MACE-MPA-0 (machine-learned potential) run on Hg4SnSe5 (I4/mmm) finished: volume = 25.2 Å3/atom
DFT (PBEsol) run on GaSb (Fm-3m) finished: volume = 23.1 Å3/atom
hybrid DFT (HSE06) run on TiAl3-type TaPt₃ finished: volume = 15.5 Å3/atom; vs expt.: TaPt3 (Pmmn): volume = 15.39 Å³/atom (diffraction)
hybrid DFT (HSE06) run on PtAlPb (F-43m) finished: volume = 21.0 Å3/atom
DFT-LDA run on TiSnO4 (I-4m2) finished: volume = 12.4 Å3/atom
DFT (r2SCAN) run on strontium metatantalate (P4/mmm, No. 123) finished: volume = 13.8 Å3/atom; vs expt.: SrTa2O6 (Pnma): volume = 13.12 Å³/atom (diffraction)
PET-OMat-S (machine-learned potential) run on Mg2Cu3S4Te (R3m), -1.5% uniaxial strain along [0001] finished: volume = 21.2 Å3/atom
DFT-LDA run on ScAs₃Te₆ (R3m, No. 160) finished: volume = 27.2 Å3/atom